Computed values

According to WC, a (010) slab of orthorhombic Sc2GaN3 (Immm, No. 71) (t_film = 4.5 Å) has a theoretical smallest direct gap of 1.398 eV.
According to DFT-PBE, the (110) surface of cubic BAs (F-43m) (6.7 Å film) has a theoretical smallest direct gap of 1.589 eV. Experiment gives bulk BAs (F-43m) a smallest direct gap of 4.12 eV (298 K, ellipsometry).
According to hybrid DFT (HSE06), tetragonal ordered AlP0.2As0.8 (I-4m2, No. 119) has a theoretical smallest direct gap of 2.284 eV.
At the revPBE+D3(BJ) level, the (11-20) surface of In2AsSb (P3m1) (9.0 Å film) shows a theoretical smallest direct gap of 0.923 eV. In the lab, InAs0.50Sb0.50 (alloy, zinc blende, F-43m) shows a band gap of 0.11 eV (film, 5 K, magneto-infrared transmission).
According to hybrid DFT (HSE06), a (11-20) slab of rhombohedral ordered In0.5Al0.5P0.5As0.5 (R3m, No. 160) (t_film = 10.1 Å) has a theoretical smallest direct gap of 1.995 eV.
According to hybrid DFT (HSE06), the (110) surface of zinc-blende BP (F-43m) (6.4 Å film) has a theoretical smallest direct gap of 2.342 eV. Measurements on BP (F-43m) find a smallest direct gap of 4.25 eV (film, photo- and electroreflectance).
At the DFT (r2SCAN) level, wurtzite gallium mononitride (P6_3mc, No. 186) shows a theoretical smallest direct gap of 2.523 eV. Experiment gives it a band gap of 3.44 eV (2H, direct).
At the HSE06@PBE level, a (100) slab of monoclinic YTaO4 (yttrium orthotantalate) (P2_1, No. 4) (t_film = 5.1 Å) shows a theoretical smallest direct gap of 4.838 eV. Measurements on bulk YTaO4 (C2/c) find an optical gap of 5.0 eV (single crystal, absorption edge from Tauc plots of polarized transmittance).
According to hybrid DFT (HSE06), a two-dimensional crystal of monoclinic W3S5Se (Cm, No. 8) (thickness of 2 layers) has a theoretical smallest direct gap of 2.316 eV.
At the WC level, a two-dimensional crystal of alpha-germanium(II) selenide (Pnma, No. 62) (thickness of 3 layers) shows a theoretical smallest direct gap of 0.866 eV. In experiments on GeSe (Pnma), the smallest direct gap is 1.52 eV (nanostructure, 4 layers, diffuse reflectance).
According to rSCAN, the (11-20) surface of GaInAsBi (R3m) (8.9 Å film) has a theoretical smallest direct gap of 0.687 eV.
According to HSE06@PBE, a (11-20) slab of trigonal ordered Ga0.5Al0.5N (P3m1, No. 156) (t_film = 4.7 Å) has a theoretical smallest direct gap of 2.823 eV.